DFT results

According to HSE06, a neutral Sn-site vacancy (VSn) in Bi2SnCd [I-42d] (32-atom simulation cell, with respect to the elemental phases) (remark: doubtful: it includes the strain energy of another functional's geometry) has a formation enthalpy of 2.04 eV.
At the HSE06 level, a (11-20) slab of TaGe2 [P6222] (6.6 Å thick film) shows a computed bandgap of 0.00 eV. As measured, bulk TaGe2 (C40, P6222) has a band gap of 0 eV (a metal, no gap).
According to r2SCAN-L, a neutral Ag-site vacancy (VAg) in Ga6AgLa [P4/mmm] (supercell of 32 atoms) has a D(E) averaged from about 0.4 eV below to about 0.4 eV above EF of 0.298 states/eV per atom.
According to HSE06, InAgSe2 [R-3m] has a computed largest energy gap near the Fermi level of 0.279 eV and a computed energy separation between the highest filled and lowest empty states of 0.279 eV. In the lab, InAgSe2 (I-42d) shows a band gap of 1.22 eV (single crystal, 295 K, optical absorption edge).
At the HSE06 level, a neutral La interstitial (La_{i}) in IrLa6P2Se3 [P-1] (supercell of 36 atoms) shows a D(E) averaged from about 0.4 eV below to about 0.4 eV above EF of 0.407 states/eV per atom.
According to r2SCAN, a neutral Al vacancy (14-fold site) in MnCo2Al3 [P4/mmm] (24-atom cell) has a D(E) averaged from about 0.4 eV below to about 0.4 eV above EF of 0.424 states/eV per atom, a DOS spin polarization near EF of -24.29 %, a M_tot per cell of 9.864 Bohr magnetons and a maximum atom-resolved spin moment of 2.874 Bohr magnetons.
According to MGGAC, a (0001) slab of Hg3Eu [P63/mmc] (5.0 Å thick film) (remark: not the ground state) has a computed bandgap of 0.00 eV.
At the MACE-MPA-0 (machine-learned potential) level, a Hg-for-Au substitution (HgAu) (site 3 of 4) in Au8Pd3 [C2/m] (1 out of 24) shows a substitution energy E_sub of -0.05 eV.